Volume: theory against experiment

### HoAu4 (I4/m)
| source | value | notes |
|---|---|---|
| experiment | 18.48 Å³/atom | diffraction |
| r2SCAN meta-GGA | 18.91 Å³/atom | calculated |
| DFT (PBE) | 19.36 Å³/atom | calculated |
| vdW-DF3-opt2 | 18.81 Å³/atom | calculated |

### OsO2F3 (P21/c)
| source | value | notes |
|---|---|---|
| experiment | 13.59 Å³/atom | 133 K, diffraction |
| r2SCAN+rVV10 | 12.93 Å³/atom | calculated |

### Tc2O5F4 (P21/c)
| source | value | notes |
|---|---|---|
| experiment | 14.42 Å³/atom | 133 K, diffraction |
| r2SCAN+rVV10 | 13.83 Å³/atom | calculated |

### Sr7Mn4O12 (P21/c)
| source | value | notes |
|---|---|---|
| experiment | 14.66 Å³/atom | diffraction |
| r2SCAN+U | 14.62 Å³/atom | calculated |

### TbRhGe (Pnma)
| source | value | notes |
|---|---|---|
| experiment | 18.94 Å³/atom | diffraction |
| r2SCAN meta-GGA | 18.75 Å³/atom | calculated |

### C6H4CdN6O8Pb2 (C2/c)
| source | value | notes |
|---|---|---|
| experiment | 10.92 Å³/atom | 293 K, diffraction |
| r2SCAN+rVV10 | 10.61 Å³/atom | calculated |

### neptunite (KNa2LiFe2Ti2Si8O24)
| source | value | notes |
|---|---|---|
| experiment | 11.68 Å³/atom | diffraction |
| r2SCAN+U | 11.61 Å³/atom | calculated |

### Pr3MnBi5 (P63/mcm)
| source | value | notes |
|---|---|---|
| experiment | 28.43 Å³/atom | 193 K, diffraction |
| r2SCAN meta-GGA | 29.69 Å³/atom | calculated |
| DFT (PBE) | 29.75 Å³/atom | calculated |
| r2SCAN+rVV10 | 29.13 Å³/atom | calculated |

### α-ZnMoO4
| source | value | notes |
|---|---|---|
| experiment | 14.27 Å³/atom | diffraction |
| r2SCAN meta-GGA | 14.37 Å³/atom | calculated |
| PBE0 | 14.61 Å³/atom | calculated |
| r2SCAN+U | 14.38 Å³/atom | calculated |
| DFT-LDA | 13.8 Å³/atom | calculated |
| BLYP | 15.84 Å³/atom | calculated |
| DFT (PBE) | 15.24 Å³/atom | calculated |
| DFT (PBEsol) | 14.37 Å³/atom | calculated |
| r2SCANh | 14.3 Å³/atom | calculated |

### LaNi4B (P6/mmm)
| source | value | notes |
|---|---|---|
| experiment | 13.90 Å³/atom | diffraction |
| DFT (PBE) | 13.08 Å³/atom | calculated |
| r2SCAN+rVV10 | 12.73 Å³/atom | calculated |
| r2SCAN meta-GGA | 12.88 Å³/atom | calculated |

### Cs3NdCl6 (Pbcm)
| source | value | notes |
|---|---|---|
| experiment | 36.60 Å³/atom | diffraction |
| r2SCAN+rVV10 | 35.49 Å³/atom | calculated |

### Ba2Y(CO3)2F3 (Pbcn)
| source | value | notes |
|---|---|---|
| experiment | 13.87 Å³/atom | diffraction |
| r2SCAN meta-GGA | 13.89 Å³/atom | calculated |

### C6H8O6 (P21)
| source | value | notes |
|---|---|---|
| experiment | 8.22 Å³/atom | 150 K, diffraction |
| r2SCAN+rVV10 | 7.82 Å³/atom | calculated |

### defect chalcopyrite CdGa2Se4
| source | value | notes |
|---|---|---|
| experiment | 25.28 Å³/atom | diffraction |
| HSE06 hybrid DFT | 26.36 Å³/atom | calculated |
| DFT-LDA | 24.55 Å³/atom | calculated |
| PET-OMat-S+D3(BJ) (machine-learned potential) | 25.56 Å³/atom | calculated |
| r2SCANh | 25.98 Å³/atom | calculated |
| DFT (PBEsol) | 25.27 Å³/atom | calculated |
| r2SCAN+D4 | 25.63 Å³/atom | calculated |
| DFT (PBE) | 27.01 Å³/atom | calculated |
| PET-OMat-S (machine-learned potential) | 27.12 Å³/atom | calculated |

### chalcopyrite AgGaS2 (I-42d)
| source | value | notes |
|---|---|---|
| experiment | 21.15 Å³/atom | diffraction |
| experiment | 21.30 Å³/atom | diffraction |
| HSE06 hybrid DFT | 21.73 Å³/atom | calculated |
| DFT-LDA | 20.47 Å³/atom | calculated |
| PET-OMAD-S (machine-learned potential) | 20.96 Å³/atom | calculated |
| PBEsol+SOC | 20.94 Å³/atom | calculated |
| HSEsol | 20.96 Å³/atom | calculated |
| PBE0 | 21.69 Å³/atom | calculated |
| r2SCAN meta-GGA | 21.5 Å³/atom | calculated |
| optB88-vdW | 22.3 Å³/atom | calculated |

### C4H12F6N2Si (C2/c)
| source | value | notes |
|---|---|---|
| experiment | 8.86 Å³/atom | 293 K, diffraction |
| r2SCAN+rVV10 | 8.3 Å³/atom | calculated |